First-principles data

## Zr10AlGaSb6 [P-31m]
PET-MAD-S 1.6 (machine-learned potential) results
remark: without LO-TO splitting
highest-frequency Γ mode without LO–TO splitting: 348 1/cm

## IrSi$_2$ [Fm$\bar{3}$m, #225], ε_[001] = +2.4%, uniaxial
PBEsol results
remark: without LO-TO splitting
highest-frequency Γ mode without LO–TO splitting: 320 1/cm

## LiBiO$_3$ [R$\bar{3}$c, #167]
SevenNet-l3i5 (machine-learned potential) results
remark: without LO-TO splitting
highest-frequency Γ mode without LO–TO splitting: 603 1/cm

## CsLiSe$_2$ [P6$_3$/mmc, #194]
PET-OMat-S (machine-learned potential) results
remark: without LO-TO splitting
highest-frequency Γ mode without LO–TO splitting: 234 1/cm

## InBNSb [P3m1, #156]
PBE+D3(BJ) results
remark: without LO-TO splitting
highest-frequency Γ mode without LO–TO splitting: 843 1/cm

## AlP [F$\bar{4}$3m, #216], lattice fixed to that of AlAs
PBE results
remark: without LO-TO splitting
highest-frequency Γ mode without LO–TO splitting: 368 1/cm
measured: unstrained AlP (zincblende, F-43m): zone-centre TO phonon = 54.5 meV, or 440 cm⁻¹

## CdHfO$_3$ [R3c, #161]
PBEsol results
remark: without LO-TO splitting
highest-frequency Γ mode without LO–TO splitting: 771 1/cm

## tetragonal WSi$_2$ [I4/mmm, #139]
PBE results
remark: without LO-TO splitting
highest-frequency Γ mode without LO–TO splitting: 434 1/cm
measured: WSi2 (I4/mmm): highest zone-centre phonon = 450 cm⁻¹ (film, Raman scattering)

## TiMoS$_4$ [P$\bar{6}$m2, #187]
LDA results
remark: without LO-TO splitting
highest-frequency Γ mode without LO–TO splitting: 449 1/cm

## ZnTe [P6$_4$22, #181], +0.75% biaxial strain parallel to (0001)
PBEsol results
remark: without LO-TO splitting
highest-frequency Γ mode without LO–TO splitting: 202 1/cm
measured: unstrained ZnTe (zinc blende, F-43m): highest zone-centre phonon = 177 cm⁻¹ (single crystal, 300 K, off-resonance Raman)

## TiAl [P$\bar{6}$m2, #187]
MEAM (force field) results
remark: without LO-TO splitting
highest-frequency Γ mode without LO–TO splitting: 434 1/cm

## β-H$_2$NiO$_2$, -0.75% biaxial strain parallel to (0001)
rev-vdW-DF2 results
remark: without LO-TO splitting
highest-frequency Γ mode without LO–TO splitting: 3597 1/cm
measured: unstrained H2NiO2 (P-3m1): highest zone-centre phonon = 3634 cm⁻¹ (powder, FTIR spectroscopy)

## PbZnSe$_2$, isolated sheet, biaxially strained in plane by +1.5%
PET-OMat-S+D3(BJ) (machine-learned potential) results
remark: without LO-TO splitting
highest-frequency Γ mode without LO–TO splitting: 231 1/cm

## Ga$_2$TeSe [P3m1, #156], under biaxial strain of +1.6% in the (0001) plane, other dimensions fixed
PBE+D3(BJ) results
remark: without LO-TO splitting
highest-frequency Γ mode without LO–TO splitting: 286 1/cm

## Hf$_2$SnO$_6$ [P$\bar{3}$m1, #164], 7.5 GPa
PBEsol results
remark: without LO-TO splitting
highest-frequency Γ mode without LO–TO splitting: 616 1/cm

## cubic perovskite SrZrO$_3$
PBE results
remark: without LO-TO splitting
highest-frequency Γ mode without LO–TO splitting: 538 1/cm

## Cu$_2$O [R$\bar{3}$m, #166]
PBEsol results
remark: without LO-TO splitting
highest-frequency Γ mode without LO–TO splitting: 679 1/cm
measured: Cu2O (cuprite, Pn-3m): highest zone-centre phonon = 605 cm⁻¹ (single crystal, infrared reflectance with Kramers-Kronig transformation)

## Mg$_2$TiSiO$_6$ [R3, #146]
SevenNet-0 (machine-learned potential) results
remark: without LO-TO splitting
highest-frequency Γ mode without LO–TO splitting: 715 1/cm

## wurtzite CdSe [P6$_3$mc, #186]
PBEsol results
remark: without LO-TO splitting
highest-frequency Γ mode without LO–TO splitting: 184 1/cm

## KNaNb$_2$O$_6$ [R3, #146]
SevenNet-0 (machine-learned potential) results
remark: without LO-TO splitting
highest-frequency Γ mode without LO–TO splitting: 877 1/cm

## WC-type VN [P-6m2]
PBE results
remark: without LO-TO splitting
highest-frequency Γ mode without LO–TO splitting: 583 1/cm

## In2GaAl2P5 [R3m]
PBEsol results
remark: without LO-TO splitting
highest-frequency Γ mode without LO–TO splitting: 446 1/cm

## tetragonal Cd1 Cu2 O4 W1 [I4mm]
SevenNet-0 (machine-learned potential) results
remark: without LO-TO splitting
highest-frequency Γ mode without LO–TO splitting: 613 1/cm

## SnSi$_5$C$_3$Ge$_3$ [P3m1, #156]
SevenNet-0 (machine-learned potential) results
remark: doubtful: it relaxed to a cell whose proportions differ from the given one's by over 8%; without LO-TO splitting
highest-frequency Γ mode without LO–TO splitting: 829 1/cm